First-principles data

| compound | space group | case | experiment | theory | remark | result |
|---|---|---|---|---|---|---|
| CaAuInGa | C2/m | at 3 GPa | - | r²SCAN | - | electronic DOS in a window of about ±0.2 eV centered on the Fermi energy 0.286 states/eV per atom |
| TiMo5Si4 | No. 123 | - | - | HSEsol | - | electronic DOS in a window of about ±0.2 eV centered on the Fermi energy 0.538 states/eV per atom |
| RuO2 (ruthenium oxide) | No. 136 | - | plasma energy = 5.22 eV (Drude term of Drude-Lorentz fit, bulk), plasma energy = 3.16 eV (in the basal plane, for light polarised along a, at 10 K and at room temperature, from optical reflectivity, on a single crystal) | LDA | - | electronic DOS in a window of about ±0.2 eV centered on the Fermi energy 0.590 states/eV per atom; direction-averaged Drude plasma frequency 3.579 eV; in-plane Drude plasma frequency 3.593 eV; c-axis Drude plasma frequency 3.552 eV; orientationally averaged ρλ figure of merit 11.97 10⁻¹⁶ Ω m²; basal-plane ρλ 12.18 10⁻¹⁶ Ω m² |
| TiPdGe | P-62m | - | - | optB88-vdW | - | electronic DOS in a window of about ±0.2 eV centered on the Fermi energy 0.555 states/eV per atom |
| Ta7Pt | No. 139 | - | - | GGA-PBEsol | - | electronic DOS in a window of about ±0.2 eV centered on the Fermi energy 0.677 states/eV per atom |
| LuZrZnCd | No. 139 | - | - | r²SCAN+SOC | - | electronic DOS in a window of about ±0.2 eV centered on the Fermi energy 0.850 states/eV per atom |
| B31 nickel monosilicide | - | uniaxial strain ∥ [100]: +1% | - | r²SCAN | - | electronic DOS in a window of about ±0.2 eV centered on the Fermi energy 0.238 states/eV per atom; E_strained − E_unstrained 0.719 meV/atom; uniaxial stress σ (positive in tension) 2.081 GPa |
| Pt3SSe2Te3 | No. 156 | uniaxial strain ∥ [1-100]: +1% | - | r²SCAN+D3(BJ) | - | electronic DOS in a window of about ±0.2 eV centered on the Fermi energy 0.285 states/eV per atom; E_strained − E_unstrained 0.861 meV/atom; uniaxial stress σ (positive in tension) 1.124 GPa |
| CaCoSn | No. 129 | - | - | HISS | - | electronic DOS in a window of about ±0.2 eV centered on the Fermi energy 0.355 states/eV per atom; spin polarisation of the electronic states near the Fermi level 8.76 %; max. atomic spin moment m_s 1.974 μB |
| TaRh2Cu | No. 225 | - | - | r²SCAN | - | electronic DOS in a window of about ±0.2 eV centered on the Fermi energy 0.241 states/eV per atom; mean Fermi velocity ⟨v_F⟩ 4.854 10⁵ m/s; direction-averaged Drude plasma frequency 3.534 eV; orientationally averaged ρλ figure of merit 22.46 10⁻¹⁶ Ω m² |
| CaAl3Zn | I4mm | - | - | HSE | - | electronic DOS in a window of about ±0.2 eV centered on the Fermi energy 0.173 states/eV per atom |
| Hf2PdAl3 | No. 166 | - | - | LDA | - | electronic DOS in a window of about ±0.2 eV centered on the Fermi energy 0.909 states/eV per atom |
| La2RhNi2 | No. 71 | - | - | GGA-PBEsol | - | electronic DOS in a window of about ±0.2 eV centered on the Fermi energy 0.839 states/eV per atom; VRH shear modulus G 16.97 GPa; polycrystalline Young's modulus (Hill) 48.22 GPa; direction-averaged Drude plasma frequency 3.402 eV; orientationally averaged ρλ figure of merit 13.95 10⁻¹⁶ Ω m²; polycrystalline Poisson's ratio ν (Hill average) 0.421 |
| Y2VPt3 | R-3m | - | - | HSE12s | - | electronic DOS in a window of about ±0.2 eV centered on the Fermi energy 0.400 states/eV per atom; spin polarisation of the electronic states near the Fermi level 41.76 %; max. atomic spin moment m_s 2.468 μB |
| CrPt5 | No. 189 | - | - | HISS | not the ground state | electronic DOS in a window of about ±0.2 eV centered on the Fermi energy 0.494 states/eV per atom; spin polarisation of the electronic states near the Fermi level 27.82 %; max. atomic spin moment m_s 3.594 μB |
| YNi2GeSb | I4mm | - | - | LDA | - | electronic DOS in a window of about ±0.2 eV centered on the Fermi energy 0.448 states/eV per atom |